Benchmark for hexagonal CuSe

### Density
| source | value | notes |
|---|---|---|
| PBE+D3(BJ) | 5.994 g/cm³ | calculated |
| PBEsol | 6.083 g/cm³ | calculated |
| r²SCAN | 5.95 g/cm³ | calculated |
| PBE | 5.745 g/cm³ | calculated |
| r2SCAN+D3(BJ) | 6.068 g/cm³ | calculated |
| LDA | 6.282 g/cm³ | calculated |
| r2SCAN+rVV10 | 6.04 g/cm³ | calculated |
| measured | 6 g/cm³ | - |
| measured | 5.99 g/cm³ | 298 K |

### Lattice constant a
| source | value | notes |
|---|---|---|
| PBE0 | 4.019 Å | calculated |
| OFR2 | 3.962 Å | calculated |
| optB88-vdW | 4.034 Å | calculated |
| BEEF-vdW | 4.075 Å | calculated |
| HSE06 | 4.023 Å | calculated |
| optB86b-vdW | 4.007 Å | calculated |
| PBEsol | 3.96 Å | calculated |
| PBE | 4.03 Å | calculated |
| r²SCAN | 3.987 Å | calculated |
| MS2 | 3.971 Å | calculated |
| r2SCAN+D4 | 3.968 Å | calculated |
| LDA | 3.909 Å | calculated |
| B3LYP | 4.089 Å | calculated |
| LAK | 4.066 Å | calculated |
| measured | 3.939 Å | powder, X-ray diffraction |
| measured | 3.94 Å | klockmannite, approximately B18 type, subcell; superstructure a'=12a |

### Formation energy
| source | value | notes |
|---|---|---|
| HSE06 | -0.212 eV/atom | calculated |
| HSE06+D3 | -0.135 eV/atom | calculated |
| PBE | -0.125 eV/atom | calculated |
| LDA | -0.09 eV/atom | calculated |
| vdW-DF3-opt2 | -0.108 eV/atom | calculated |
| PET-MAD-S 1.6 (machine-learned potential) | -0.183 eV/atom | calculated |
| PBEsol | -0.1 eV/atom | calculated |
| LAK | -0.227 eV/atom | calculated |
| HSEsol | -0.21 eV/atom | calculated |
| r2SCANh | -0.211 eV/atom | calculated |
| r²SCAN | -0.181 eV/atom | calculated |
| AM05 | -0.094 eV/atom | calculated |
| PBE0 | -0.204 eV/atom | calculated |
| PET-OMat (a learned potential that was trained on PBE), at its own relaxed structure and not DFT's | -0.119 eV/atom | calculated |
| measured | -39.5 kJ/mol, or -0.205 eV/atom | formation enthalpy, 298 K |
| measured | -39.5 kJ/mol, or -0.2047 eV/atom | formation enthalpy, α, 298 K |

### Lattice constant c
| source | value | notes |
|---|---|---|
| PBE+D3(BJ) | 17.23 Å | calculated |
| BEEF-vdW | 17.75 Å | calculated |
| vdW-DF2 | 18.31 Å | calculated |
| AM05 | 17.21 Å | calculated |
| PBEsol | 17.18 Å | calculated |
| HSE06 | 17.38 Å | calculated |
| PBE | 17.55 Å | calculated |
| BLYP | 18.08 Å | calculated |
| r2SCAN-L | 17.43 Å | calculated |
| LDA | 16.98 Å | calculated |
| vdW-DF-cx | 17.24 Å | calculated |
| r²SCAN | 17.34 Å | calculated |
| PBE0 | 17.38 Å | calculated |
| r2SCAN+D3(BJ) | 17.19 Å | calculated |
| measured | 17.26 Å | hexagonal |
| measured | 17.25 Å | covellite type (B18) |
| measured | 17.243 Å | B18 |
| measured | 17.22 Å | klockmannite |

### Volume
| source | value | notes |
|---|---|---|
| BLYP | 22.05 Å³/atom | calculated |
| r2SCAN+D4 | 19.6 Å³/atom | calculated |
| WC | 20.07 Å³/atom | calculated |
| PBE+D3(BJ) | 19.74 Å³/atom | calculated |
| r2SCAN+D3(BJ) | 19.5 Å³/atom | calculated |
| optB88-vdW | 20.59 Å³/atom | calculated |
| PET-MAD-S 1.6 (machine-learned potential) | 19.93 Å³/atom | calculated |
| B3LYP | 21.5 Å³/atom | calculated |
| LDA | 18.77 Å³/atom | calculated |
| PBE | 20.58 Å³/atom | calculated |
| r²SCAN | 19.88 Å³/atom | calculated |
| HSE06 | 20.29 Å³/atom | calculated |
| PBE0 | 20.25 Å³/atom | calculated |
| revTPSS | 19.7 Å³/atom | calculated |
| measured | 19.31 Å³/atom | diffraction |

### Cohesive energy
| source | value | notes |
|---|---|---|
| RPA, on the r2SCAN structure | 3.01 eV/atom | calculated |
| r2SCAN+rVV10 | 3.58 eV/atom | calculated |
| r²SCAN | 3.39 eV/atom | calculated |
| measured | 603 kJ/mol, or 3.12 eV per atom | heats of formation |